Simulation summary

Formula	Symmetry	System	Functional	Remark	Calculated smallest valence-to-conduction band gap at the same k-point [eV]	experimental value
HfZrSr2O6	P4mm	-	DFT (r2SCAN)	-	4.381	-
Rh2O3(III)-type In2O3	-	[100]–[001] shear strain: +1.5%	PBE0	-	3.349	unstrained In2O3 (cubic, Ia-3): band gap 2.8 eV (direct)
PbFCl-type BiOBr	-	ε_[100] = +1.5%, uniaxial	GW (G0W0@LDA)	-	3.607	unstrained BiOBr (P4/nmm): smallest direct gap 3.0 eV (293 K, optical absorption)
CdCl2	R-3m	-	hybrid DFT (HSE06)	-	5.016	band gap 6.4 eV (single crystal, near-normal-incidence reflectance)
SnPbSTe	R3m	+2.4% biaxial (11-20) strain at constant perpendicular cell length	revPBE	-	0.704	-
Ta2O5	C2/m	initial structure: C2	HSE06@PBE	-	5.137	Ta2O5 (Amm2): band gap 4.0 eV (powder, diffuse reflectance)
Ga8P7As	F-43m	+2.25% biaxial strain in the (111) plane	HSE06@PBE	-	1.676	-
fluorite ThO2	-	-1% biaxial strain parallel to (001)	DFT (PBEsol)	-	4.506	unstrained ThO2 (fluorite (cubic), Fm-3m): band gap 5.4 eV (single crystal, spectroscopic ellipsometry)
beta-Ga2O3	C2/m	+1% biaxial strain in the (001) plane	HSE06@PBE	-	3.497	unstrained Ga2O3 (β, C2/m): smallest direct gap 4.9 eV (ARPES)
Cs2BaPbCl6	P4/mmm	-	HSE06@PBE	-	3.585	-
MoWTe4	C2/m	-	rev-vdW-DF2	-	0.961	-
Ga3InAl2As6	P31m	+1.6% biaxial strain parallel to (0001)	DFT (PBEsol)	-	0.241	-
ZrCe3O8	P4/mmm	-	hybrid DFT (HSE06)	-	3.585	-
GaInSeTe	R3m	-	B3LYP	doubtful: the step to a band edge, which was taken from another method's bands, may not hold here	0.472	-
GaIn3Cu4O8	P2/m	ε_[100] = +3%, uniaxial	DFT-LDA	-	0.324	-
AlGa3N4	P3m1	ε_[0001] = -1.6%, uniaxial	PBE0@PBE	-	4.417	AlGa3N4 (alloy, P63mc): band gap 3.95 eV (film, 106 nm, 300 K, spectroscopic ellipsometry)
PbHfO3	I4/m	-	r2SCANh	-	3.539	PbHfO3 (perovskite, Pbam): band gap 3.4 eV (optical measurement)
vacancy-ordered double perovskite SnRb2Br6	Fm-3m	-0.75% biaxial strain parallel to (001)	HSE06@PBE	-	2.244	-
MgCN2	R-3m	-	GW (G0W0@PBE)	-	6.504	-
Bi2O3	Fd-3m	-0.5% biaxial strain parallel to (111)	HSE06@PBE	-	4.018	unstrained Bi2O3 (β, tetragonal, P-421c): band gap 2.58 eV
ZrHfMgSrO6	Pmm2	under 4 GPa	vdW-DF-cx	-	3.321	-
TiGe3C4	P3m1	-	GFN1-xTB (tight binding)	-	1.316	-
NbCuCs2Se4	Fddd	under 1 GPa	HSEsol	-	2.859	-
AlN	-	+0.5% biaxial strain parallel to (0001)	HSE06@PBE	-	5.429	unstrained AlN (wurtzite, P63mc): band gap 6.2 eV (298 K)
InSc4YN6	Cm	ε_[010] = -3%, uniaxial	DFT (r2SCAN)	-	0.893	-
SiSn	P3m1	-	B3LYP	-	1.740	-
AcBr3	P63/m	-	hybrid DFT (HSE06)	-	5.201	-
SnMg2SiN4	C2	+2.4% biaxial strain parallel to (001)	PBE0@PBE	-	3.905	-
In2SbCl	-	2D sheet	hybrid DFT (HSE06)	-	1.813	-
ZnPbSSe	R3m	same cell size and shape as PbCdSSe	DFT (PBE)	-	1.302	-
B3As2Sb	P3m1	-2.4% strain along [0001], no Poisson relaxation	DFT (PBE)	-	1.419	-
SiGe	P6_3mc	initial symmetry P63mc	rVV10	-	0.281	-